- Hf4CO [I41md]: r2SCAN heat of formation -1.31 eV atom⁻¹
- Pt9FeTi2 [P4/mmm]: PBEsol (remark: not the ground state) theoretical energy gap 0.00 eV
- SnSc2CdO6 [R3]: HSE06 theoretical E_g^dir 4.287 eV, direction-averaged hole mass m_h (harmonic mean) 1.718 m_e
- PtCo3Fe3Mn [Pmm2], under biaxial strain of +0.8% in the (010) plane: r2SCAN length of lattice vector a 2.879 angstrom, lattice parameter b 4.147 angstrom, c-axis length 8.324 angstrom, density 9.929 g/cm³, mean nearest-neighbor separation 2.477 angstrom, d_min(Co–first shell) 2.377 angstrom
- MgZrPd2 [Cmmm], +1.5% biaxial strain in the (100) plane: LDA theoretical energy gap 0.00 eV
- LaSb2O4Cl [P4/mmm]: r2SCAN single-crystal elastic constant C13 33.54 GPa, single-crystal elastic constant C33 97.28 GPa, single-crystal elastic constant C44 9.75 GPa, ν_H 0.327, polycrystalline P-wave velocity 4.429 km/s, isotropic aggregate V_S 2.245 km/s
- Sn2PSe2 [R-3m], uniaxial strain ε = -1.6% along [11-20]: r²SCAN+D3(BJ) DOS near E_F (about ±0.2 eV) 0.221 states/eV per atom, total energy per atom referenced to zero strain 2.058 meV atom⁻¹, axial stress under uniaxial loading (tensile positive) -1.783 GPa
- Pt2Sn3Te10 [P-3m1]: r2SCAN DOS near E_F (about ±0.4 eV) 0.356 states/eV per atom
- NbTaCs6S8 [P-43m]: r2SCAN absorption edge at α = 10 μm⁻¹ 3.196 eV, R at 589 nm 13.56 %, optical constant n at 589 nm 2.166, extinction coefficient κ (λ = 589 nm) 0.000, optical constant n at 193 nm 1.561, extinction coefficient κ (λ = 193 nm) 0.610
- AuPTe [Cm], -2.4% uniaxial strain along [010]: PET-OMat-S (machine-learned potential) (remark: doubtful: it relaxed to a cell whose proportions differ from the given one's by over 8%) volume per atom 24.5 Å^3/atom
- C2H6Hg [P2_1/c], under an applied pressure of 1 GPa: r²SCAN+D3(BJ) length of lattice vector a 3.741 angstrom, density 4.372 g/cm³, mean nearest-neighbor separation 1.202 angstrom, d_min(Hg–first shell) 2.101 angstrom, maximum distance from Hg to its first-shell neighbors 2.101 angstrom, ΔV/V_0 -8.407 %
- SOI2 [P2_1/m]: rev-vdW-DF2 heat of formation -0.56 eV atom⁻¹
- FeRhPdMn [I-4m2], at 6 GPa: PBEsol+DMFT long-time d-shell moment in the paramagnet (maximum over sites) 3.519 μ_B, largest unscreened (instantaneous) d-shell local moment 3.699 μ_B
- Al3B3N3SbP2 [P31m]: GW (G₀W₀@HSE06) absorption edge at α = 10 μm⁻¹ 3.707 eV, R at 589 nm 22.78 %, optical constant n at 589 nm 2.825, extinction coefficient κ (λ = 589 nm) 0.041, optical constant n at 193 nm 2.630, extinction coefficient κ (λ = 193 nm) 1.798
- indium selenide chloride [P3m1]: rev-vdW-DF2 volume per atom 26.8 Å^3/atom
- PdPtCo2 [P4/nmm]: PBEsol length of lattice vector a 2.654 angstrom, c-axis length 14.48 angstrom, density 13.65 g/cm³, mean nearest-neighbor separation 2.547 angstrom
- MoSnSe4 [Cm], under an applied pressure of 8 GPa: LDA R at 589 nm 49.92 %, optical constant n at 589 nm 2.964, extinction coefficient κ (λ = 589 nm) 2.822, optical constant n at 193 nm 1.350, extinction coefficient κ (λ = 193 nm) 2.449
- IrMo2WO8 [P2/m]: PBEsol DOS near E_F (about ±0.4 eV) 0.442 states/eV per atom
- COSe [R3m], at the lattice parameters of COS: HSE06+D3 K_0 9 GPa
- Ga4PdSc5 [P4/mmm]: r2SCAN (remark: without LO-TO splitting) highest phonon wavenumber at q = 0 (without LO–TO splitting) 260 1/cm
- ZnFeMnW [F-43m], at the lattice parameters of WMnFeAl: PBEsol+SOC net magnetic moment μ 0.21 μB per atom
- Ti2TaC [Cmmm]: r2SCAN density 8.323 g/cm³, mean nearest-neighbor separation 2.114 angstrom, length of lattice vector a 4.459 angstrom, lattice parameter b 8.614 angstrom, c-axis length 2.999 angstrom, average of the 2 shortest interatomic distances from the Ta site 2.229 angstrom
- VWSTe3 [P3m1]: SCAN net magnetic moment μ 0.16 μB per atom
- diiron silicide [P-3m1], uniaxial strain ε = +0.8% along [0001]: HSE12 theoretical energy gap 0.00 eV
- Sr2BaS3 [C2/c]: HSE06 theoretical energy gap 3.32 eV
- hexagonal cadmium telluride, under biaxial strain of -0.8% in the (10-10) plane: B3LYP theoretical E_g^dir 1.682 eV [expt.: CdTe (P63mc): band gap = 1.47 eV (film, UV-Vis absorption)]
- Ga2ZnCuIr4 [P4/mmm]: vdW-DF-cx (remark: doubtful: it includes the strain energy of another functional's geometry) heat of formation -0.24 eV atom⁻¹
- Hg3Cd3TeS3Se2 [Cm]: r2SCAN heat of formation -0.49 eV atom⁻¹
- TiAg2Cl6 [R-3]: RS-DDH theoretical energy gap 2.88 eV
- Pt2ZrLi [P4/mmm], at the lattice parameters of LiNbPt2: WC DOS near E_F (about ±0.2 eV) 0.632 states/eV per atom
- zirconium monosulfide [P6_3mc]: RPA@r²SCAN (remark: doubtful: it includes the strain energy of another functional's geometry) heat of formation -1.28 eV atom⁻¹
- Cu3Fe3C2 [R32]: PBEsol heat of formation 0.28 eV atom⁻¹